Calculated properties

Crystal; Symmetry; System; Method; Remark; Result; expt.
TiV₂SiC₄; P3m1, no. 156; -; r²SCAN; -; "density 4.074 g/cm³; mean distance to the nearest neighbour 1.930 Å; lattice constant a 3.168 Å; lattice constant c 10.59 Å; mean distance from the Ti site to its 4 nearest neighbours 2.015 Å"; -
W₃SiGe₅; C2, no. 5; shear strain of +5.4% between the [001] and [010] directions; SG4; without LO-TO splitting; highest zone-center phonon 359 cm⁻¹; -
Zn2Ge; Fm-3m; -; N12-SX; -; calculated band gap 0.00 eV; -
dolomite (CaMgC₂O₆); -; under uniaxial strain of +1% in the [0001] direction; PBEsol; without LO-TO splitting; highest zone-center phonon 1440 cm⁻¹; unstrained CaMgC2O6 (R-3): highest zone-centre phonon 1441 cm⁻¹ (295 K, Raman)
La2CuSbS5; Ima2; -; HISS; -; volume 21.6 Å³ per atom; -
Ti5Sn; Cmmm; -; MACE-MPA-0 (machine-learned potential); -; formation energy -0.19 eV per atom; -
iridium germanide (IrGe₂); Pnnm, no. 58; -; SCAN; doubtful: it includes the strain energy of another functional's geometry; formation energy -0.33 eV per atom; -
wurtzite ZnS; P6₃mc, no. 186; at 4 GPa; r²SCAN; -; change in volume -4.473 %; -
LuInSe2; R3m; -; N12; -; volume 26.8 Å³ per atom; -
V8Pd; I4/mmm; -; MACE-MPA-0 (machine-learned potential); -; "elastic constant C44 44.80 GPa; Poisson's ratio (Hill average) 0.376; longitudinal speed of sound in a polycrystal 6.021 km/s; transverse speed of sound in a polycrystal 2.682 km/s; elastic Debye temperature 378.4 K"; -
cesium silver rhodium fluoride (CsAg₂RhF₆); R3̄, no. 148; -; LDA; -; bulk modulus 47 GPa; -
CdZn3S4; P-4m2; on the lattice of CdZn3Se4; PBEsol; -; lowest optical phonon at the zone centre (negative if imaginary) 58.71 cm⁻¹; -
gold nickel telluride (AuNiTe₂); R3̄m, no. 166; in the unit cell of AgNiTe₂; HSE06; -; "density of states within about 0.2 eV of the Fermi level 0.489 states/eV per atom; mean Fermi velocity 7.113 10⁵ m/s"; -
SrAg2SiS4; I222; on the lattice of BaAg2SiS4; MVS; -; calculated band gap 1.76 eV; unstrained SrAg2SiS4 (tetragonal Ag2BaGeS4 type, I-42m): band gap 2.08 eV (powder, diffuse reflectance)
Ti₄NO; P2/m, no. 10; -; r²SCAN; -; lowest optical phonon at the zone centre (negative if imaginary) 171.9 cm⁻¹; -
Y-Zr-Pb compound YZrPb; P4/nmm, no. 129; -; HSE06; -; density of states within about 0.4 eV of the Fermi level 0.545 states/eV per atom; -
Ru-Cu-Al compound Ru₃Cu₂Al₅; P4/mmm, no. 123; -; HISS; -; calculated band gap 0.00 eV; -
scandium gallium nitride (ScGa₂N₃); Immm, no. 71; -; LDA; -; calculated smallest direct gap 1.637 eV; -
lanthanum gallium fluoride (LaGaF₆); R3̄, no. 148; -; r²SCAN; -; birefringence (extraordinary less ordinary index) 0.000; -
Pt₃Se₄S₄; R3, no. 146; -; MACE-MPA-0 (machine-learned potential); doubtful: the cell is unstable against strain in DFT; bulk modulus 64 GPa; -
CsGeO₆I; P312, no. 149; -; HSE06; without LO-TO splitting; highest zone-center phonon 734 cm⁻¹; -
Hf-Ga-Bi compound Hf₂GaBi₃; P4̄m2, no. 115; -; AM05; -; density of states within about 0.2 eV of the Fermi level 0.454 states/eV per atom; -
nickel indium antimonide (Ni₄InSb); C2/m, no. 12; -; MACE-MPA-0 (machine-learned potential); -; formation energy -0.05 eV per atom; -
Ti-Ta-Mo-Ru compound TiTaMoRu; P4mm, no. 99; -; PBEsol; -; "lowest optical phonon at the zone centre (negative if imaginary) 120.1 cm⁻¹; resistivity from phonons at 300 K (in the basal plane) 11.14 μΩ cm; resistivity from phonons at 300 K (along c) 15.38 μΩ cm; electron-phonon coupling constant λ 0.414; electrons' mean free path at 300 K 8.340 nm"; -